Compound; Space group; System; Method; Volume [Å³/atom]; expt.
Al2 Bi3 In2 P1; Pmm2; -; DFT (PBEsol); 31; -
ScAlN2; R3m; -; PET-OMat-S (machine-learned potential); 13; -
ordered Hf1.5Zr1.5O; C2; +1% biaxial strain in the (001) plane; DFT (PBEsol); 17; -
HfSiO4; P-4m2; -; DFT (PBEsol); 10; HfSiO4 (I41/amd): volume = 10.73 Å³/atom (diffraction)
Cd3S2Se; P31m; -; PET-OMat-S (machine-learned potential); 27; -
Cd2Hg2ZnTe5; R3m; -0.75% biaxial strain in the (0001) plane; DFT (PBEsol); 34; -
AuGaSTe; R3m; -; MACE-MPA-0 (machine-learned potential); 28; -
Lu6GaAlC2; P4/mmm; -; PET-OMat-S (machine-learned potential); 21; -
Sr2ZrSnO6; Pmm2; -; MACE-MPA-0 (machine-learned potential); 14; -
cubic SrSnO3; Pm-3m; -; r2SCAN+rVV10; 13; SrSnO3 (Pnma): volume = 13.07 Å³/atom (diffraction)
wurtzite cadmium selenide; P6_3mc; -; r2SCAN+D3(BJ); 28; volume = 28.05 Å³/atom (diffraction)
I2 O1 Sr2; Ibam; +1% biaxial strain in the (100) plane; MACE-MPA-0 (machine-learned potential); 33; unstrained I2 O1 Sr2 (Ibam): volume = 31.09 Å³/atom (173 K, diffraction)
Al3 B2 Ga1 N6; P3m1; at 12 GPa; DFT (PBEsol); 9; -
In1 La2; P6_3/mmc; -; MACE-MPA-0 (machine-learned potential); 32; -
CsCl-type InSe; Pm-3m; -; DFT (PBEsol); 23; -
magnesium germanium nitride; R3m; +0.8% biaxial strain in the (0001) plane; WC; 12; -
Co4 Nb1 W1; F-43m; -1.5% uniaxial strain along [001]; MACE-MPA-0 (machine-learned potential); 12; -
Au3 Bi1 Cu3 Sn5; P3m1; +1.6% biaxial strain in the (0001) plane; DFT (r2SCAN); 22; -
ordered Sn0.375Si0.625; P3m1; -; PET-MAD-S 1.6 (machine-learned potential); 25; -
Cl3 Cs2 I3 Sn1; R3m; -; DFT (PBE); 42; -
rock-salt GeS; Fm-3m; -; PET-OMAD-S (machine-learned potential); 19; GeS (Pnma): volume = 20.48 Å³/atom (diffraction)
Pt1 S7 Se1 Sn3; R3m; +1% uniaxial strain along [0001]; DFT (PBEsol); 23; -
rock-salt titanium carbide; Fm-3m; +1% uniaxial strain along [001]; DFT (PBE); 10; unstrained TiC (Fm-3m): volume = 10.13 Å³/atom (diffraction)
C1 N1 Ti2; R-3m; -; MACE-MPA-0 (machine-learned potential); 10; -
Ag3Ti3CrO8; R-3m; -; PBE+U; 15; -
Fe1 Mn1 Ni1 Pt1; Cmmm; -; DFT (PBEsol); 12; -
YInN2; P4/mmm; +2% uniaxial strain along [110]; PET-MAD-S 1.6 (machine-learned potential); 14; -
CoNi4Cu5; P-6m2; -; PET-OMat-S (machine-learned potential); 11; -
Br6 Cs2 Hf1 Ti1; P-3m1; -; RPBE; 35; -
chalcopyrite copper gallium diselenide; -; -; DFT (r2SCAN); 22; volume = 21.76 Å³/atom (293 K, diffraction)
Ba2ZrTiO6; Fm-3m; +1% uniaxial strain along [001]; rigid-ion Morse (force field); 14; -
B6 Ba3 Ge2 O16; P-1; -; DFT (PBEsol); 12; volume = 11.74 Å³/atom (293 K, diffraction)